Computed values

compound & space group & case & theory & remark & result & measured \\
\hline
AlBiO3 & C2/m & -1% biaxial strain in the (001) plane & DFT (r2SCAN) & - & length of lattice vector a 9.566 Å; cell length b 3.830 Å; c-axis lattice parameter 6.660 Å; density ρ 7.839 g/cm3; nearest-neighbor distance averaged over all atoms 1.942 Å; shortest Al–neighbor distance in the first coordination shell 1.895 Å & unstrained AlBiO3 (perovskite, R3c): density = 8.201 g/cm³ (from unit-cell volume) \\
anti-rutile dititanium nitride & - & +1.2% biaxial strain in the (110) plane & DFT (r2SCAN) & - & length of lattice vector a 4.958 Å; c-axis lattice parameter 3.064 Å; density ρ 4.840 g/cm3; nearest-neighbor distance averaged over all atoms 2.080 Å; shortest Ti–neighbor distance in the first coordination shell 2.066 Å; d_max from Ti to its first coordination shell 2.101 Å & unstrained Ti2N (P42/mnm): density = 4.91 g/cm³ (X-ray density); unstrained Ti2N (rutile, P42/mnm): a = 4.945, c = 3.034 Å \\
Bi8Se3 & R-3m & - & r²SCAN+rVV10 & - & length of lattice vector a 4.372 Å; c-axis lattice parameter 64.72 Å; density ρ 8.875 g/cm3; nearest-neighbor distance averaged over all atoms 2.994 Å & - \\
gamma-bismuth pyrostannate & - & - & DFT (r2SCAN) & - & length of lattice vector a 10.64 Å; density ρ 8.467 g/cm3; nearest-neighbor distance averaged over all atoms 2.133 Å; shortest Sn–neighbor distance in the first coordination shell 2.069 Å; d_max from Sn to its first coordination shell 2.069 Å & - \\
Y3Mn2In3 & P-62m & - & DFT (PBEsol) & doubtful: the k-mesh, or the interpolation on it, may be too coarse & length of lattice vector a 7.318 Å; c-axis lattice parameter 3.925 Å & - \\
Cd2Hg3ZnS6 & Cm & at 2 GPa & DFT (r2SCAN) & - & length of lattice vector a 15.11 Å; cell length b 4.060 Å; c-axis lattice parameter 9.737 Å; density ρ 6.255 g/cm3; nearest-neighbor distance averaged over all atoms 2.459 Å; shortest Cd–neighbor distance in the first coordination shell 2.518 Å & - \\
SrNb2O6 & P-31m & - & hybrid DFT (HSE06) & - & length of lattice vector a 5.292 Å; c-axis lattice parameter 5.337 Å; density ρ 4.740 g/cm3; nearest-neighbor distance averaged over all atoms 2.042 Å & SrNb2O6 (P21/c): density = 5.174 g/cm³ (from XRD lattice parameters) \\
PtZn2Ge & P63/mmc & - & DFT (r2SCAN) & - & length of lattice vector a 4.295 Å; c-axis lattice parameter 7.966 Å; density ρ 10.40 g/cm3; nearest-neighbor distance averaged over all atoms 2.545 Å; shortest Zn–neighbor distance in the first coordination shell 2.611 Å; d_max from Zn to its first coordination shell 2.834 Å & - \\
MnPd4Pt & C2/m & +3% biaxial strain in the (001) plane & DFT (PBEsol) & - & length of lattice vector a 4.881 Å; cell length b 8.440 Å; c-axis lattice parameter 4.654 Å; density ρ 12.50 g/cm3; nearest-neighbor distance averaged over all atoms 2.711 Å; shortest Pt–neighbor distance in the first coordination shell 2.712 Å & - \\
Fe2Pt5Ni2Si & P4/mmm & - & DFT (PBEsol) & - & length of lattice vector a 2.726 Å; c-axis lattice parameter 17.77 Å; density ρ 15.50 g/cm3; nearest-neighbor distance averaged over all atoms 2.588 Å & - \\
Y2In2SeS5 & Cm & - & HSE06+D3 & - & length of lattice vector a 19.91 Å; cell length b 4.019 Å; c-axis lattice parameter 6.962 Å; density ρ 4.114 g/cm3; nearest-neighbor distance averaged over all atoms 2.530 Å; β (conventional cell) 110.4 ° & - \\
YScTi2V2Ir4 & C222 & -1.5% biaxial strain in the (001) plane & DFT (r2SCAN) & - & length of lattice vector a 5.831 Å; cell length b 10.18 Å; c-axis lattice parameter 6.030 Å; density ρ 10.21 g/cm3; nearest-neighbor distance averaged over all atoms 2.602 Å; shortest V–neighbor distance in the first coordination shell 2.456 Å & - \\
Cu2ZnGeS2Se2 & Fmm2 & - & DFT (r2SCAN) & - & length of lattice vector a 7.621 Å; cell length b 7.725 Å; c-axis lattice parameter 10.92 Å; density ρ 5.033 g/cm3; nearest-neighbor distance averaged over all atoms 2.312 Å & - \\
Ca4CuO5 & I4/m & - & DFT (r2SCAN) & - & length of lattice vector a 7.341 Å; c-axis lattice parameter 4.821 Å; density ρ 3.885 g/cm3; nearest-neighbor distance averaged over all atoms 2.237 Å & - \\
HfSn2Se6 & R-3 & +2% biaxial strain in the (0001) plane & HSE06+D3 & - & length of lattice vector a 6.717 Å; c-axis lattice parameter 18.96 Å; density ρ 5.981 g/cm3; nearest-neighbor distance averaged over all atoms 2.709 Å; shortest Sn–neighbor distance in the first coordination shell 2.713 Å; d_max from Sn to its first coordination shell 2.715 Å & - \\
brookite titania & Pbca & - & DFT (r2SCAN) & - & length of lattice vector a 5.152 Å; cell length b 9.193 Å; c-axis lattice parameter 5.458 Å; density ρ 4.104 g/cm3; nearest-neighbor distance averaged over all atoms 1.890 Å; shortest Ti–neighbor distance in the first coordination shell 1.872 Å & a = 5.138 Å (single crystal, 298 K, single-crystal X-ray diffraction, on the paper's own axes), density = 4.14 g/cm³ (brookite) \\
Fe3Sn2 & R-3m & at 1.5 GPa & DFT (PBEsol) & - & length of lattice vector a 5.230 Å; c-axis lattice parameter 19.33 Å; density ρ 8.812 g/cm3; nearest-neighbor distance averaged over all atoms 2.561 Å; shortest Fe–neighbor distance in the first coordination shell 2.506 Å; d_max from Fe to its first coordination shell 2.730 Å & Fe3Sn2 (rhombohedral, R-3m) at ambient pressure: a = 5.344, c = 19.845 Å \\
IrNi5 & P-62m & -0.75% biaxial strain in the (0001) plane & DFT (PBEsol) & - & length of lattice vector a 4.301 Å; c-axis lattice parameter 4.128 Å; density ρ 12.20 g/cm3; nearest-neighbor distance averaged over all atoms 2.479 Å; shortest Ni–neighbor distance in the first coordination shell 2.474 Å; d_max from Ni to its first coordination shell 2.519 Å & - \\
TiPtSe2Te2 & P3m1 & - & r²SCAN+D3(BJ) & - & length of lattice vector a 3.780 Å; c-axis lattice parameter 11.93 Å; density ρ 7.380 g/cm3; nearest-neighbor distance averaged over all atoms 2.608 Å & - \\
ordered Ge0.875Si0.125 & Cm & +1.5% uniaxial strain along [100] & DFT (r2SCAN) & - & length of lattice vector a 13.43 Å; cell length b 3.986 Å; c-axis lattice parameter 6.884 Å; density ρ 4.918 g/cm3; nearest-neighbor distance averaged over all atoms 2.435 Å; shortest Si–neighbor distance in the first coordination shell 2.414 Å & - \\
C6H6Cl6FeO9Ru2 & P-1 & at 0.5 GPa & r²SCAN+rVV10 & - & length of lattice vector a 6.644 Å; cell length b 11.60 Å; c-axis lattice parameter 12.30 Å; density ρ 2.565 g/cm3; nearest-neighbor distance averaged over all atoms 1.410 Å; shortest H–neighbor distance in the first coordination shell 0.974 Å & C6H6Cl6FeO9Ru2 (P-1): a = 6.91, b = 11.773, c = 12.556 Å (single crystal, 120 K, single-crystal X-ray diffraction, on the paper's own axes) \\
TiNb3CN3 & P3m1 & +0.8% biaxial strain in the (0001) plane & DFT (r2SCAN) & - & length of lattice vector a 3.076 Å; c-axis lattice parameter 10.55 Å; density ρ 7.312 g/cm3; nearest-neighbor distance averaged over all atoms 2.177 Å; shortest Ti–neighbor distance in the first coordination shell 2.110 Å; d_max from Ti to its first coordination shell 2.274 Å & - \\
MgHgZnS3 & P3m1 & - & DFT (PBEsol) & - & length of lattice vector a 3.982 Å; c-axis lattice parameter 9.755 Å; density ρ 4.790 g/cm3; nearest-neighbor distance averaged over all atoms 2.398 Å & - \\
carbon diselenide & Cmce & at 6 GPa & r²SCAN+rVV10 & - & length of lattice vector a 5.686 Å; cell length b 5.224 Å; c-axis lattice parameter 8.444 Å; density ρ 4.501 g/cm3; nearest-neighbor distance averaged over all atoms 1.691 Å; shortest C–neighbor distance in the first coordination shell 1.691 Å & - \\
awaruite (Ni3Fe) & - & +3% biaxial strain in the (111) plane & DFT (r2SCAN) & - & length of lattice vector a 3.566 Å; density ρ 8.504 g/cm3; nearest-neighbor distance averaged over all atoms 2.483 Å; shortest Ni–neighbor distance in the first coordination shell 2.483 Å; d_max from Ni to its first coordination shell 2.559 Å; (111) out-of-plane strain -1.617 % & unstrained Ni3Fe (ordered Cu3Au type, Pm-3m): a = 3.552 Å \\
Fe6CN2 & P-31m & at 10 GPa & DFT (PBEsol) & - & length of lattice vector a 4.601 Å; c-axis lattice parameter 4.282 Å; density ρ 7.933 g/cm3; nearest-neighbor distance averaged over all atoms 1.871 Å; shortest N–neighbor distance in the first coordination shell 1.870 Å; d_max from N to its first coordination shell 1.870 Å & - \\
RbRhS2 & R-3m & - & DFT (PBEsol) & - & length of lattice vector a 3.697 Å; c-axis lattice parameter 20.68 Å; density ρ 5.140 g/cm3; nearest-neighbor distance averaged over all atoms 2.592 Å & - \\
HfNiGa & P-62m & -1.5% biaxial strain in the (0001) plane & DFT (r2SCAN) & - & length of lattice vector a 6.714 Å; c-axis lattice parameter 3.449 Å; density ρ 11.36 g/cm3; nearest-neighbor distance averaged over all atoms 2.538 Å; shortest Ni–neighbor distance in the first coordination shell 2.444 Å; d_max from Ni to its first coordination shell 2.725 Å & - \\
HMnOCl & Cmc21 & - & DFT (r2SCAN) & - & length of lattice vector a 3.489 Å; cell length b 6.028 Å; c-axis lattice parameter 10.27 Å; density ρ 3.304 g/cm3; nearest-neighbor distance averaged over all atoms 1.677 Å & - \\
Ba2Ag4In3Ga & P-4m2 & - & DFT (r2SCAN) & - & length of lattice vector a 4.800 Å; c-axis lattice parameter 11.39 Å; density ρ 7.087 g/cm3; nearest-neighbor distance averaged over all atoms 2.966 Å; shortest Ba–neighbor distance in the first coordination shell 3.662 Å; d_max from Ba to its first coordination shell 3.760 Å & - \\
ordered Cd0.375Hg0.625O & P1 & at 6 GPa & r²SCAN+D3(BJ) & - & length of lattice vector a 5.970 Å; cell length b 5.999 Å; c-axis lattice parameter 6.658 Å; density ρ 11.05 g/cm3; nearest-neighbor distance averaged over all atoms 2.124 Å; shortest Cd–neighbor distance in the first coordination shell 2.261 Å & - \\
Mn4Rh4CoIr3Si4 & P-43m & - & DFT (PBEsol) & - & length of lattice vector a 5.894 Å; density ρ 11.19 g/cm3; nearest-neighbor distance averaged over all atoms 2.522 Å & - \\